Simulation summary

r2SCAN meta-GGA predicts that ZrCo5 (Cmmm) has a density of states within about 0.2 eV of the Fermi level of 0.633 states/eV per atom, a spin polarisation near the Fermi level of -57.00 % and a largest spin moment on one atom of 1.796 μB.

r2SCAN meta-GGA gives Sc6IrTeSe (P-62c) a lattice constant a of 7.622 Å, a lattice constant c of 7.600 Å, a density of 5.807 g/cm³ and a mean distance to the nearest neighbour of 2.833 Å.

r2SCAN meta-GGA predicts that Na3TaF8 (C2/c) (-1% biaxial strain parallel to (100)) has a longest distance from F to its first shell of neighbours of 2.518 Å and a strain normal to the (100) plane of 0.761 %.

HSE06+D3(BJ) predicts that A7 P (R-3m) (-3% biaxial strain parallel to (0001)) has a calculated band gap of 0.00 eV. In the lab, unstrained P (black phosphorus (orthorhombic), Cmce) shows a band gap of 0.33 eV (4.4 K, scanning tunneling spectroscopy).

r2SCAN meta-GGA gives C30H16N9 (P-1) (remark: doubtful: it includes the strain energy of another functional's geometry) a formation energy of 0.14 eV per atom.

DFT (PBEsol) gives Mg4La4Li3CdIn4 (P-43m) a formation energy of -0.34 eV per atom.

DFT-LDA gives In2CoNiSn2 (R3m) (+0.8% biaxial strain in the (11-20) plane) a volume of 18.8 Å³ per atom.

DFT-LDA gives ZrRh6Au2 (Immm) a density of states within about 0.2 eV of the Fermi level of 1.296 states/eV per atom.

PET-OMat-S (machine-learned potential) predicts that Ir3Ni (P4/mmm) has a formation energy of 0.02 eV per atom.

DFT (PBEsol) gives CrPd2Ag (P4/mmm) (at 16 GPa) a volume of 13.7 Å³ per atom.

DFT (PBEsol) predicts that Lu2NbVO8 (C2) (under 1.5 GPa) has a volume of 11.4 Å³ per atom.

DFT (PBEsol) gives Ag3PS4 (P-43m) a formation energy of -0.15 eV per atom.

DFT (PBEsol) gives Ca2Al3GaB4O14 (R3) a volume of 13.2 Å³ per atom.

HSE06 hybrid DFT predicts that InAl5SbAs5 (P3m1) (under 1 GPa) has a calculated band gap of 1.37 eV.

r2SCAN+D3(BJ) gives SnPt4Te10 (C2/m) (under 3 GPa) a density of states within about 0.4 eV of the Fermi level of 0.350 states/eV per atom.

rev-vdW-DF2 predicts that Si2BiO3 (Cmcm) has a formation energy of -1.09 eV per atom.

PBE0 gives Ga4Al4P5As3 (Pmm2) a calculated band gap of 2.73 eV.

HSE06@PBE gives montroydite (HgO) (Pnma) (ε_[100] = +1.5%, uniaxial) a calculated band gap of 2.07 eV. As measured, unstrained HgO (montroydite, Pnma) has a band gap of 1.9 eV.

r2SCAN+SOC predicts that CdHfNbC (P2/m) has a volume of 16.5 Å³ per atom.

r2SCAN meta-GGA gives Ni2AuBi (F-43m) a density of 13.18 g/cm³, a mean distance to the nearest neighbour of 2.777 Å, a lattice constant a of 6.414 Å and a mean distance from the Bi site to its 8 nearest neighbours of 2.777 Å.

DFT (PBEsol) gives Ni2TiO4 (Fd-3m) an electron effective mass of 2.56 electron masses.

DFT-LDA gives K2CuAuI6 (I4/mmm) (remark: doubtful: the gap is so narrow that the bands may be inverted) a hole mass (harmonic mean over directions) of 0.160 m_e.

BEEF-vdW gives AlGeTaO6 (P4_2nm) (ε_[001] = +3%, uniaxial) a hole mass (harmonic mean over directions) of 1.652 m_e.

r2SCAN meta-GGA gives TiMo6Cr (Cmmm) a density of 9.290 g/cm³, a mean distance to the nearest neighbour of 2.687 Å, a lattice constant a of 6.240 Å, a lattice constant b of 8.796 Å, a lattice constant c of 4.401 Å and a mean distance from the Ti site to its 8 nearest neighbours of 2.706 Å.

AK13 predicts that AgNa2Cl3 (P-3m1) (remark: doubtful) has a hole mass (harmonic mean over directions) of 4.511 m_e.

PET-MAD-S 1.6 (machine-learned potential) gives Ba4Zr3TiO12 (P4/mmm) a volume of 14.3 Å³ per atom.

r2SCAN meta-GGA gives corundum-type V2O3 (R-3c) (at 3 GPa) a density of states within about 0.2 eV of the Fermi level of 0.524 states/eV per atom, a spin polarisation near the Fermi level of 100 % and a largest spin moment on one atom of 1.901 μB. Experimentally, V2O3 (R-3c) at ambient pressure has an ordered moment of 1.2 μB (for V).

DFT (PBEsol) gives Al4CO4 (Cmc2_1) (ε_[001] = +1.5%, uniaxial) an electron effective mass of 0.38 electron masses.

DFT (PBEsol) gives Au3RuF7 (Imm2) a calculated band gap of 0.00 eV.

r2SCAN meta-GGA predicts that La2FeAlSe6 (Fm-3m) (remark: doubtful) has a spin polarisation near the Fermi level of -36.80 %.

DFT (PBEsol) predicts that LaCu3O4 (Pm-3n) has a formation energy of -1.45 eV per atom.

r2SCAN meta-GGA gives FeRhCo2 (P4/mmm) a density of states within about 0.2 eV of the Fermi level of 0.659 states/eV per atom, a mean Fermi velocity of 4.350 10⁵ m/s, a spin polarisation near the Fermi level of -52.92 %, a shear modulus (Hill average) of 71.46 GPa, a Young's modulus (Hill average) of 191.3 GPa and an elastic constant C11 of 245.7 GPa.